DFT results

* ordered ZnSn₀.₂₅Ge₀.₂₅Si₀.₅N₂ (space group No. 1), [100] axis strained uniaxially by -3%: HSE06@PBE theoretical energy band gap 3.32 eV
* ScNbO₄ (scandium niobium oxide) (space group No. 31): DFT (PBE) theoretical energy band gap 2.54 eV [experimental value: ScNbO4 (monoclinic wolframite-type, P2/c): band gap 4.8 eV (powder, UV-vis diffuse reflectance)]
* ZrCo₆Ge₆ (zirconium cobalt germanide) (space group No. 191), (112̄0) biaxial strain, ε∥ = +1.6%, ε⊥ = 0: DFT (PBEsol) theoretical energy band gap 0.00 eV
* CeVO₃ (cerium vanadium oxide) (space group No. 221): DFT-LDA theoretical energy band gap 0.00 eV
* Heusler CuNi₂Sn: TPSS theoretical energy band gap 0.00 eV
* ordered In₂S₂.₅Se₀.₅ (space group No. 5), +1% strain along [100], no Poisson relaxation: HSE06@PBE (remark: doubtful: the step to a band edge, which was taken from another method's bands, may not hold here) theoretical energy band gap 1.23 eV
* Mg₂CdSn₅O₈ (magnesium cadmium tin oxide) (space group No. 6), P = 6 GPa: PBE+D3(BJ) theoretical energy band gap 0.00 eV
* RbAgI₂ (rubidium silver iodide) (space group No. 164): HSE03 theoretical energy band gap 3.08 eV
* ordered Ga₀.₅Al₁.₅O₃ (space group No. 148): HSE03 theoretical energy band gap 6.35 eV [experimental value: Ga0.5Al1.5O3 (alloy, R-3c): band gap 7.88 eV (film, XPS energy-loss onset)]
* MoSn₂S₃Se₃ (space group No. 156): rev-vdW-DF2 theoretical energy band gap 0.00 eV
* AsSI (space group No. 62): PBEsol+D3(BJ) theoretical energy band gap 1.27 eV
* CoAl2 (space group I4/mmm): DFT (PBE) theoretical energy band gap 0.00 eV
* SnBiBr (tin bismuth bromide) (space group No. 156): DFT-LDA theoretical energy band gap 0.00 eV
* demicheleite-(Br) (BiSBr) (space group No. 62), [010] axis strained uniaxially by +1.2%: r2SCAN+D3(BJ) theoretical energy band gap 2.25 eV [experimental value: unstrained BiSBr (Pnma): band gap 1.95 eV (experimental value quoted from Springer Materials)]
* KIF₄ (space group No. 140): HSE06@PBE theoretical energy band gap 4.44 eV
* ordered Sn₀.₅Si₀.₅O₂ (space group No. 65), +2% equibiaxial strain in (001): PBE+D3 theoretical energy band gap 1.34 eV
* ZrNiSi₂ (zirconium nickel silicide) (space group No. 26), +1% equibiaxial strain in (100): DFT (r2SCAN) theoretical energy band gap 0.00 eV
* Nb4WCN4 (space group R3m): r2SCAN+rVV10 theoretical energy band gap 0.00 eV
* CsSi (cesium silicide) (space group No. 142), (100) biaxial strain, ε∥ = +2.25%, ε⊥ = 0: DFT (PBE) theoretical energy band gap 1.10 eV
* Li₄AsH (space group No. 88): revPBE theoretical energy band gap 0.99 eV
* BAsO₄ (space group No. 152), fixed BPO₄ cell: HSE06@PBE theoretical energy band gap 6.75 eV
* InGaNSb (space group No. 156), -1% equibiaxial strain in (0001): DFT-LDA theoretical energy band gap 0.00 eV
* BaPbTi₂O₆ (barium lead titanium oxide) (space group No. 25): hybrid DFT (HSE06) theoretical energy band gap 3.28 eV
* ordered Mg₀.₅Zn₀.₅Se (space group No. 156): PBE+D3(BJ) theoretical energy band gap 1.55 eV